Computed values

Formula, Symmetry, Method, Remark, Result, experiment
Ni5O6, "C2/m, #12", r2SCAN+U, -, highest phonon frequency 611 cm-1; highest longitudinal phonon frequency at gamma 591 cm-1; mean phonon frequency 355 cm-1; Debye temperature of the mean phonon frequency 681 K; widest phonon gap 0 cm-1; zero point energy 66.0 meV/atom, -
InGa2CrS6, "C2/c, #15", r2SCAN, -, highest phonon frequency 410 cm-1; highest longitudinal phonon frequency at gamma 410 cm-1; mean phonon frequency 223 cm-1; Debye temperature of the mean phonon frequency 428 K; widest phonon gap 0 cm-1; zero point energy 41.5 meV/atom, -
BaSr2Bi2, P-3m1, r2SCAN+rVV10, -, highest phonon frequency 138 cm-1; highest longitudinal phonon frequency at gamma 135 cm-1; mean phonon frequency 80 cm-1; Debye temperature of the mean phonon frequency 153 K; widest phonon gap 0 cm-1; zero point energy 14.8 meV/atom, -
thulium niobate, "C2/c, #15", r2SCAN, -, highest phonon frequency 847 cm-1; highest longitudinal phonon frequency at gamma 846 cm-1; mean phonon frequency 367 cm-1; Debye temperature of the mean phonon frequency 704 K; widest phonon gap 26 cm-1; zero point energy 68.2 meV/atom, -
CaZn3O4, "Cm, #8", r2SCAN, -, highest phonon frequency 595 cm-1; highest longitudinal phonon frequency at gamma 591 cm-1; mean phonon frequency 308 cm-1; Debye temperature of the mean phonon frequency 591 K; widest phonon gap 13 cm-1; zero point energy 57.3 meV/atom, -
SnVO4, Cmmm, r2SCAN+U, -, highest phonon frequency 809 cm-1; highest longitudinal phonon frequency at gamma 795 cm-1; mean phonon frequency 393 cm-1; Debye temperature of the mean phonon frequency 755 K; widest phonon gap 0 cm-1; zero point energy 73.2 meV/atom, -
Heusler Co2MnGa, Fm-3m, r2SCAN, -, highest phonon frequency 305 cm-1; mean phonon frequency 215 cm-1; Debye temperature of the mean phonon frequency 413 K; widest phonon gap 0 cm-1; zero point energy 40.0 meV/atom; isochoric specific heat at 298 K 0.374 J/(g K), "Debye temperature = 360 K (L21 full Heusler, single crystal, calorimetric, specific heat)"
LiGdSe2, "R-3m, #166", r2SCAN, -, highest phonon frequency 308 cm-1; mean phonon frequency 135 cm-1; Debye temperature of the mean phonon frequency 259 K; widest phonon gap 0 cm-1; zero point energy 25.1 meV/atom; isochoric specific heat at 298 K 0.298 J/(g K), -
La3BiO7, "Cmcm, #63", r2SCAN, -, highest phonon frequency 680 cm-1; mean phonon frequency 276 cm-1; Debye temperature of the mean phonon frequency 529 K; widest phonon gap 0 cm-1; zero point energy 51.2 meV/atom; isochoric specific heat at 298 K 0.312 J/(g K), -
K2NaGaP2, Ibam, r2SCAN+rVV10, -, highest phonon frequency 322 cm-1; highest longitudinal phonon frequency at gamma 322 cm-1; mean phonon frequency 169 cm-1; Debye temperature of the mean phonon frequency 324 K; widest phonon gap 11 cm-1; zero point energy 31.4 meV/atom, -
SrLa2Ta2N6, "I4/mmm, #139", r2SCAN, -, highest phonon frequency 907 cm-1; highest longitudinal phonon frequency at gamma 844 cm-1; mean phonon frequency 309 cm-1; Debye temperature of the mean phonon frequency 593 K; widest phonon gap 51 cm-1; zero point energy 57.5 meV/atom, -
CaAl2O(BO3)2, "R-3c, #167", r2SCAN, -, highest phonon frequency 1407 cm-1; highest longitudinal phonon frequency at gamma 1407 cm-1; mean phonon frequency 551 cm-1; Debye temperature of the mean phonon frequency 1057 K; widest phonon gap 223 cm-1; zero point energy 102.4 meV/atom, -
AgMgRuF6, "P-31c, #163", r2SCAN, -, highest phonon frequency 560 cm-1; highest longitudinal phonon frequency at gamma 560 cm-1; mean phonon frequency 268 cm-1; Debye temperature of the mean phonon frequency 513 K; widest phonon gap 19 cm-1; zero point energy 49.8 meV/atom, -
LaPdAs, "P63/mmc, #194", r2SCAN, "may be too low, without LO-TO splitting", highest phonon frequency 229 cm-1, -
thallium metavanadate, "Pbcm, #57", r2SCAN, -, highest phonon frequency 982 cm-1; highest longitudinal phonon frequency at gamma 982 cm-1; mean phonon frequency 326 cm-1; Debye temperature of the mean phonon frequency 625 K; widest phonon gap 152 cm-1; zero point energy 60.6 meV/atom, -
Hf3Ge2, "P4/mbm, #127", r2SCAN, -, highest phonon frequency 244 cm-1; mean phonon frequency 150 cm-1; Debye temperature of the mean phonon frequency 289 K; widest phonon gap 35 cm-1; zero point energy 28.0 meV/atom; isochoric specific heat at 298 K 0.174 J/(g K), -
LaBiO3, "Pnma, #62", r2SCAN, -, highest phonon frequency 607 cm-1; highest longitudinal phonon frequency at gamma 607 cm-1; mean phonon frequency 241 cm-1; Debye temperature of the mean phonon frequency 463 K; widest phonon gap 0 cm-1; zero point energy 44.9 meV/atom, -
Ba4GaTaO8, "Cmmm, #65", r2SCAN, -, highest phonon frequency 762 cm-1; mean phonon frequency 271 cm-1; Debye temperature of the mean phonon frequency 520 K; widest phonon gap 68 cm-1; zero point energy 50.4 meV/atom; isochoric specific heat at 298 K 0.317 J/(g K), -
tungsten dioxide, "P42/mnm, #136", r2SCAN+U, "may be too low, without LO-TO splitting", highest phonon frequency 681 cm-1, -
MgMnF6, "R-3, #148", r2SCAN+U, -, highest phonon frequency 730 cm-1; highest longitudinal phonon frequency at gamma 730 cm-1; mean phonon frequency 339 cm-1; Debye temperature of the mean phonon frequency 651 K; widest phonon gap 92 cm-1; zero point energy 63.1 meV/atom, -
PdTe2, P-3m1, r2SCAN+rVV10, -, highest phonon frequency 182 cm-1; mean phonon frequency 118 cm-1; Debye temperature of the mean phonon frequency 225 K; widest phonon gap 28 cm-1; zero point energy 21.9 meV/atom; isochoric specific heat at 298 K 0.201 J/(g K), "Debye temperature = 207 K (CdI2-type 1T, single crystal, calorimetric, specific heat)"
U(PO4)Cl, "Cmcm, #63", r2SCAN+U, -, highest phonon frequency 1211 cm-1; highest longitudinal phonon frequency at gamma 1204 cm-1; mean phonon frequency 407 cm-1; Debye temperature of the mean phonon frequency 781 K; widest phonon gap 264 cm-1; zero point energy 75.7 meV/atom, -
Ba3GaS4Br, "Pnma, #62", r2SCAN+rVV10, -, highest phonon frequency 408 cm-1; highest longitudinal phonon frequency at gamma 408 cm-1; mean phonon frequency 152 cm-1; Debye temperature of the mean phonon frequency 292 K; widest phonon gap 115 cm-1; zero point energy 28.3 meV/atom, -
CdBeSe2, Pna21, r2SCAN, -, highest phonon frequency 517 cm-1; highest longitudinal phonon frequency at gamma 517 cm-1; mean phonon frequency 214 cm-1; Debye temperature of the mean phonon frequency 411 K; widest phonon gap 207 cm-1; zero point energy 39.8 meV/atom, -